Calculated properties

We ran r2SCAN meta-GGA on vanadium aluminum carbide (V2AlC) (R-3m, #166) and found that its ρ_ph(300 K) in the ab plane is 43.49 μΩ·cm, its c-axis ρ_e-ph at 300 K is 51.09 μΩ·cm, its electron-phonon mass enhancement parameter λ is 0.690 and its conduction-electron mean free path at 300 K is 2.610 nm. As measured, V2AlC (211 MAX phase, P63/mmc) has a resistivity of 25 μΩ cm (300 K).

When intermetallic Zr2PdZn3In2 (P-4m2, #115) (lattice parameters set to Zr2PdCu3In2 values) is calculated with DFT (PBEsol), the ρ_ph(300 K) in the ab plane is 82.62 μΩ·cm, the c-axis ρ_e-ph at 300 K is 77.22 μΩ·cm, the electron-phonon mass enhancement parameter λ is 0.846 and the conduction-electron mean free path at 300 K is 3.001 nm.

We ran r2SCAN meta-GGA on GaAl2N2P (P3m1) (remark: doubtful) and found that its ρ_ph(300 K) in the ab plane is 32.99 μΩ·cm, its c-axis ρ_e-ph at 300 K is 43.35 μΩ·cm, its electron-phonon mass enhancement parameter λ is 0.167 and its conduction-electron mean free path at 300 K is 48.75 nm.

When intermetallic AuPd (P3m1, #156) is calculated with DFT (PBEsol), the ρ_ph(300 K) in the ab plane is 7.861 μΩ·cm, the c-axis ρ_e-ph at 300 K is 10.53 μΩ·cm, the electron-phonon mass enhancement parameter λ is 0.192 and the conduction-electron mean free path at 300 K is 14.63 nm. In the lab, AuPd (alloy, Fm-3m) shows a resistivity of 23.53 μΩ cm (293 K, recommended value from a critical evaluation of measurements).

We ran DFT (PBEsol) on Al3N2As (I-4m2, #119) (lattice parameters set to Ga3N2As values) (remark: doubtful) and found that its ρ_ph(300 K) in the ab plane is 66.12 μΩ·cm, its c-axis ρ_e-ph at 300 K is 189.5 μΩ·cm, its electron-phonon mass enhancement parameter λ is 0.379 and its conduction-electron mean free path at 300 K is 7.791 nm.

When intermetallic TiNi2Al3 (P4/mmm, #123) is calculated with r2SCAN meta-GGA, the ρ_ph(300 K) in the ab plane is 13.82 μΩ·cm, the c-axis ρ_e-ph at 300 K is 16.74 μΩ·cm, the electron-phonon mass enhancement parameter λ is 0.270 and the conduction-electron mean free path at 300 K is 9.957 nm.

When intermetallic HfCuGa2 (P4/mmm, #123) (lattice parameters set to TaCuGa2 values) is calculated with DFT (PBEsol), the ρ_ph(300 K) in the ab plane is 13.17 μΩ·cm, the c-axis ρ_e-ph at 300 K is 9.057 μΩ·cm, the electron-phonon mass enhancement parameter λ is 0.262 and the conduction-electron mean free path at 300 K is 13.01 nm.

When intermetallic BaCaCd2Ag2 (P-3m1, #164) (lattice parameters set to BaCaAu2Ag2 values) is calculated with DFT (PBEsol), the ρ_ph(300 K) in the ab plane is 19.05 μΩ·cm, the c-axis ρ_e-ph at 300 K is 50.33 μΩ·cm, the electron-phonon mass enhancement parameter λ is 0.402 and the conduction-electron mean free path at 300 K is 6.707 nm.